DFT results

PET-OMat-S (machine-learned potential) predicts that IrPtAg2Cu6 (Pm, monoclinic) has a B_0 of 148 GPa.
DFT-PBEsol predicts that NiAs-type iron monotelluride (remark: without LO-TO splitting) has a maximum zone-center phonon frequency (no LO-TO splitting) of 208 cm^-1.
optB86b-vdW gives YScSe2 (R3m, rhombohedral) a mean atomic volume of 22.0 Å3/atom.
rSCAN gives LiTiRhPb (F-43m, cubic) (remark: doubtful) a m_e* of 4.67 m_0.
DFT-HSE06 gives LaYPS (R3m, rhombohedral) (remark: doubtful: it includes the strain energy of another functional's geometry) a formation energy of -2.12 eV atom⁻¹.
TM predicts that famatinite-type In3GaAs4 (remark: doubtful: it includes the strain energy of another functional's geometry) has a formation energy of -0.20 eV atom⁻¹.
GAM gives CuZr3N (Pmmm, orthorhombic) a formation energy of -0.36 eV atom⁻¹.
DFT-PBEsol gives InGa2B2As5 (R3m, rhombohedral) a mean atomic volume of 19.9 Å3/atom.
r2SCAN+D3(BJ) predicts that HfSSe (P3m1, trigonal) (-4.5% biaxial strain in the (0001) plane) has an E(ε) − E(0) of 55.03 meV per atom and an average in-plane stress (σ_xx + σ_yy)/2 (tensile > 0) of -8.836 GPa.
DFT (LDA) gives CuNCO (Cmcm, orthorhombic) a B_0 of 37 GPa.
DFT-PBEsol gives Mg2La2Cu2Si3Ge (C2, monoclinic) a formation energy of -0.51 eV atom⁻¹.
DFT-PBEsol gives ZnTe (F-43m) (-1.6% uniaxial strain along [111]) (remark: doubtful) a static dielectric constant ε_0 of 11.4. In the lab, unstrained ZnTe (F-43m) shows a static permittivity of 9.86 (298 K).
DFT-PBEsol predicts that Pt9Al2Ga (P-3m1, trigonal) has an aggregate compressional wave velocity V_P of 4.675 km s⁻¹, a polycrystalline shear wave velocity of 2.404 km s⁻¹ and a Debye characteristic temperature from elastic data of 328.0 K.
DFT-r2SCAN gives Cs2RuCl6 (cesium hexachlororuthenate) (Fm-3m, cubic) (remark: doubtful: the run may have ended in a false, metastable or unconverged electronic or spin state) a largest normal-mode wavenumber at the simulation cell's Brillouin-zone center of 358.7 cm^-1.
DFT-PBEsol predicts that Zn3S2Se (I-4m2, tetragonal) (-0.5% biaxial strain in the (100) plane) has a mean atomic volume of 20.0 Å3/atom.
DFT-HSE06 gives RbYS2 (R-3m, rhombohedral) (on the lattice of CsYS2) a calculated bandgap of 3.30 eV. Experimentally, RbYS2 (R-3m) has an optical gap of 4.04 eV (at room temperature, from photoluminescence excitation spectra, on an Eu-doped single crystal).
DFT-r2SCAN gives TaInS2 (P-6m2) (+2.4% uniaxial strain along [0001], other dimensions held) an average distance from each atom to its closest neighbor of 2.588 Å, a shortest In nearest-neighbour distance of 2.944 Å and a longest In–neighbour distance in the first coordination sphere of 2.944 Å.
PET-MAD-S 1.6 (machine-learned potential) predicts that Sn2Te5 (C2/m, monoclinic) has a wavenumber of the lowest-lying optical phonon at the Brillouin zone centre (negative if imaginary) of 25.09 cm^-1.
DFT-r2SCAN predicts that MgZnSSe (R3m, rhombohedral) (at 0.5 GPa) has a static dielectric constant ε_0 of 7.8.
DFT-r2SCAN gives TiTe (titanium(II) telluride) (I41md, tetragonal) a mean atomic volume of 21.2 Å3/atom. In experiments on TiTe (P63/mmc), the volume is 20.34 Å³/atom (diffraction).
DFT (LDA) predicts that HfPtSi (F-43m, cubic) (at 5 GPa) has a calculated smallest direct gap of 2.078 eV.
DFT-r2SCAN predicts that Y2HfP3 (P-3m1) has a ρ_ph(300 K) in the ab plane of 18.97 micro-ohm cm, a phonon-limited electrical resistivity ρ_c at 300 K of 33.45 micro-ohm cm, an electron-phonon coupling parameter of 0.260 and an electronic mean free path ℓ at 300 K of 10.66 nm.
DFT-PBEsol predicts that InGaZnO4 (indium gallium zinc oxide) (R3m, rhombohedral) (+1.5% uniaxial strain along [1-100], other dimensions held) (remark: doubtful) has a static dielectric constant ε_0 of 11.9.
DFT-r2SCAN gives KCdSbCl6 (P312, trigonal) an a-axis lattice constant of 6.884 Å, a unit cell dimension c of 6.790 Å, a crystallographic density D_x of 2.896 g/cm3, an average distance from each atom to its closest neighbor of 2.703 Å and a mean Cl–neighbor distance (2 nearest neighbors) of 2.658 Å.